DFT results

compound & symmetry & system & observed & functional & remark & result \\
\hline
Cu$_2$Ni$_3$Co$_3$Nb$_4$ & Pm & +1.6% biaxial strain in the (001) plane, other dimensions held & - & DFT (PBEsol) & - & density of states within about 0.4 eV of the Fermi level 1.282 states/eV per atom; energy relative to the unstrained cell 10.42 meV/atom; mean in-plane stress, positive in tension 7.901 GPa \\
TaSr$_6$S$_8$ & Fm-3m & - & - & DFT (LDA) & - & density of states within about 0.4 eV of the Fermi level 0.400 states/eV per atom \\
Ir$_2$Co$_3$Si$_5$ & C2/m & - & - & DFT (PBEsol) & - & energy of formation -0.5 eV/atom \\
PtSn$_2$HfS$_8$ & P3m1 & +3.6% biaxial strain in the (0001) plane & - & B1WC & - & calculated smallest direct gap 2.155 eV; median energy of the optical transitions 5.323 eV \\
GaCo$_3$Mn$_2$S$_8$ & R-3m & - & - & DFT (r2SCAN) & not the ground state & net moment 0.7 μB/atom \\
SnHgAg$_2$S$_2$Te$_2$ & C2 & - & - & hybrid DFT (HSE06) & - & calculated smallest direct gap 0.586 eV \\
Hg$_7$S$_5$SeTe & R3m & - & - & PET-OMat-S (machine-learned potential) & - & volume 29 Å³/atom \\
COSe & R3m & on the lattice of COS & - & vdW-DF3-opt1 & - & elastic constant C33 73.52 GPa; elastic constant C44 4.88 GPa; Poisson's ratio (Hill average) 0.284 \\
Au$_2$Pd$_4$PtNi & I4/mmm & - & - & DFT (r2SCAN) & - & net moment 0.3 μB/atom \\
baddeleyite (zirconia) & - & +6.75% shear strain between [100] and [010] & - & DFT (r2SCAN) & - & mean electron mass 2.12 m_e \\
PSF$_3$ (thiophosphoryl fluoride) & Pmn2$_1$ & at 8 GPa & - & rev-vdW-DF2 & - & hole mass (harmonic mean over directions) 1.367 m_e \\
Al$_3$BN$_4$ & P-6m2 & - & - & DFT (r2SCAN) & - & lattice constant a 3.166 Å; density 3.416 g/cm³; mean distance to the nearest neighbour 1.828 Å \\
Ni$_2$Co$_2$PdSi$_{10}$ & R3m & at 3 GPa & - & DFT (PBEsol) & - & density of states within about 0.4 eV of the Fermi level 0.226 states/eV per atom \\
SnAl$_2$Rh$_2$ & P-3m1 & - & - & DFT (PBEsol) & - & bulk modulus 157 GPa \\
MnCd$_3$S$_3$Se & Amm2 & +2% biaxial strain in the (001) plane & - & MS1 & - & largest spin moment on one atom 4.428 μB \\
C$_{10}$H$_8$As$_3$O$_6$Nb & C2 & - & - & rVV10 & without LO-TO splitting & top optical phonon 3104 cm-1 \\
SiH$_2$Br$_2$ & C2/c & - & - & rVV10 & - & volume 22 Å³/atom \\
Al$_6$CuRu$_2$ & C2/c & -1.5% uniaxial strain along [010] & - & OFR2 & - & density of states within about 0.4 eV of the Fermi level 0.471 states/eV per atom \\
CrCdO6I & P312 & - & - & DFT (r2SCAN) & - & volume 12 Å³/atom \\
Ga$_6$AuAg$_2$Ni$_3$Pd$_3$ & R3 & - & - & PET-OMat-S (machine-learned potential) & - & energy of formation -0.3 eV/atom \\
Lu$_2$Ba$_3$O$_6$ & I4/mmm & - & - & LAK & doubtful: the cell isn't fully relaxed & mean electron mass 1.15 m_e \\
ordered Ga$_{0.375}$Al$_{0.625}$P$_{0.875}$As$_{0.125}$ & R3m & -0.75% biaxial strain in the (0001) plane & - & hybrid DFT (HSE06) & - & calculated band gap 2.1 eV \\
C10H12Br2CuN4O2 & P-1 & at 4 GPa & - & GW (G₀W₀@r2SCAN) & - & calculated band gap 2.8 eV \\
rock-salt TiC & Fm-3m & +1% uniaxial strain along [110] & unstrained TiC (Fm-3m): volume 10.13 Å³/atom (diffraction) & MEAM (force field) & - & volume 11 Å³/atom \\